First-principles data

MACE-MPA-0 (machine-learned potential) predicts that PbSi4C3Ge2 in P3m1 (remark: without LO-TO splitting) has a highest Γ-point phonon frequency of 796 1/cm. PBEsol predicts that tetragonal Al1 N2 Sc1 in P4/mmm, tetragonal (+1.6% biaxial strain in the (100) plane, other dimensions held) (remark: without LO-TO splitting) has a highest Γ-point phonon frequency of 593 1/cm. MACE-MPA-0 (machine-learned potential) predicts that tetragonal As5 Ga3 In2 in I-4m2, tetragonal (+0.75% uniaxial strain along [110]) (remark: without LO-TO splitting) has a highest Γ-point phonon frequency of 243 1/cm. When unstrained In0.4Ga0.6As (alloy, F-43m) is measured, the highest zone-centre phonon is 260 cm⁻¹ (far-infrared reflectivity). LDA gives CsCl-type CsBr (at 6 GPa) (remark: without LO-TO splitting) a highest Γ-point phonon frequency of 125 1/cm. In the lab, CsBr (Pm-3m) at ambient pressure shows a highest zone-centre phonon of 76.39 cm⁻¹ (measured phonon dispersion). PET-OMat-S (machine-learned potential) gives HfZrCN in Pm (remark: without LO-TO splitting) a highest Γ-point phonon frequency of 649 1/cm. SevenNet-0 (machine-learned potential) gives hexagonal Cd2 O3 Zn1 in P-6m2, hexagonal (remark: without LO-TO splitting) a highest Γ-point phonon frequency of 457 1/cm. PBE gives orthorhombic Al4 As3 P1 in Amm2, orthorhombic (remark: without LO-TO splitting) a highest Γ-point phonon frequency of 390 1/cm. MACE-MPA-0 (machine-learned potential) gives GaAlO3 in Pm-3m (remark: without LO-TO splitting) a highest Γ-point phonon frequency of 753 1/cm. PET-MAD-S 1.6 (machine-learned potential) gives orthorhombic Au1 Cd4 in Ccce, orthorhombic (remark: without LO-TO splitting) a highest Γ-point phonon frequency of 149 1/cm. PET-OMat-S (machine-learned potential) gives monoclinic Ni1 Pd1 Si2 in P2_1/m, monoclinic (remark: without LO-TO splitting) a highest Γ-point phonon frequency of 374 1/cm. MACE-MPA-0 (machine-learned potential) predicts that rhombohedral Ga2 In1 O6 Sc1 in R3, rhombohedral (remark: without LO-TO splitting) has a highest Γ-point phonon frequency of 626 1/cm. MACE-MPA-0 (machine-learned potential) gives rhombohedral As2 Ga1 Sb1 in R3m, rhombohedral (remark: without LO-TO splitting) a highest Γ-point phonon frequency of 222 1/cm. SevenNet-0 (machine-learned potential) gives tetragonal Ru9 Ta2 W1 in P4/mmm, tetragonal (remark: without LO-TO splitting) a highest Γ-point phonon frequency of 208 1/cm. PBEsol+D3(BJ) gives an atomically thin sheet of H2 O2 Zn1 (remark: without LO-TO splitting) a highest Γ-point phonon frequency of 3690 1/cm. MACE-MPA-0 (machine-learned potential) predicts that cubic Mg1 Ni1 in Pm-3m, cubic (remark: without LO-TO splitting) has a highest Γ-point phonon frequency of 252 1/cm. PBE+D3(BJ) predicts that tetragonal rutile SnO2 (+1% biaxial strain in the (001) plane) (remark: without LO-TO splitting) has a highest Γ-point phonon frequency of 689 1/cm. When unstrained SnO2 (rutile, P42/mnm) is measured, the highest zone-centre phonon is 776 cm⁻¹ (single crystal, B2g, Raman). PBEsol gives YScInN3 in I4mm (-1% biaxial strain in the (100) plane) (remark: without LO-TO splitting) a highest Γ-point phonon frequency of 593 1/cm. PBE+D3 predicts that CdI2-type SnSe2 (+0.5% uniaxial strain along [11-20]) (remark: without LO-TO splitting) has a highest Γ-point phonon frequency of 237 1/cm. SevenNet-l3i5+D3(BJ) (machine-learned potential) gives cubic As4 Ge3 in I-43d, cubic (+1.6% biaxial strain in the (001) plane) (remark: without LO-TO splitting) a highest Γ-point phonon frequency of 236 1/cm. PET-OMat-S (machine-learned potential) predicts that monoclinic Ge2 Ir1 Ni3 Si2 in Pm, monoclinic (remark: without LO-TO splitting) has a highest Γ-point phonon frequency of 361 1/cm. PET-MAD-S 1.6 (machine-learned potential) predicts that rhombohedral As1 Cd1 P1 Ti1 in R3m, rhombohedral (+2% biaxial strain in the (0001) plane) (remark: without LO-TO splitting) has a highest Γ-point phonon frequency of 422 1/cm. PBEsol gives SnSiO4 in Cmmm (-1.6% uniaxial strain along [100]) (remark: without LO-TO splitting) a highest Γ-point phonon frequency of 843 1/cm. PBE predicts that monoclinic Ge2 O8 Si1 Sn1 in P2, monoclinic (remark: without LO-TO splitting) has a highest Γ-point phonon frequency of 774 1/cm. PET-OMAD-S+D3(BJ) (machine-learned potential) predicts that orthorhombic As3 In4 P1 in Cmm2, orthorhombic (+3.6% biaxial strain in the (100) plane, other dimensions held) (remark: without LO-TO splitting) has a highest Γ-point phonon frequency of 288 1/cm. PBEsol predicts that cubic Al2 Cu1 Li1 in Fm-3m, cubic (on the lattice of LiPdAl2) (remark: without LO-TO splitting) has a highest Γ-point phonon frequency of 413 1/cm. PET-OMat-S (machine-learned potential) gives CuAu-ordered Ga2SbAs in P-4m2, tetragonal (+1.6% biaxial strain in the (100) plane, other dimensions held) (remark: without LO-TO splitting) a highest Γ-point phonon frequency of 223 1/cm. MACE-MPA-0 (machine-learned potential) predicts that tetragonal Cr1 Mo1 O6 in P42_12, tetragonal (remark: without LO-TO splitting) has a highest Γ-point phonon frequency of 1059 1/cm. PBE+D3 predicts that tetragonal Ag2 Na2 Se1 Te1 in P4mm, tetragonal (remark: without LO-TO splitting) has a highest Γ-point phonon frequency of 196 1/cm. r²SCAN predicts that Al3As2Sb in P3m1 (+1% biaxial strain in the (0001) plane, other dimensions held) (remark: without LO-TO splitting) has a highest Γ-point phonon frequency of 373 1/cm. LDA predicts that cubic BaF2 (remark: without LO-TO splitting) has a highest Γ-point phonon frequency of 257 1/cm. Measurements on it find a highest zone-centre phonon of 240.9 cm⁻¹ (fluorite, single crystal, 300 K, Raman spectroscopy). SevenNet-0 (machine-learned potential) predicts that hcp Sn (remark: without LO-TO splitting) has a highest Γ-point phonon frequency of 49 1/cm. In experiments on Sn (β-Sn, I41/amd), the highest zone-centre phonon is 132.5 cm⁻¹ (Γ5 mode, neutron scattering). PET-MAD-S 1.6 (machine-learned potential) gives orthorhombic C2 Ge1 Sn3 in Cmc2_1, orthorhombic (remark: without LO-TO splitting) a highest Γ-point phonon frequency of 597 1/cm.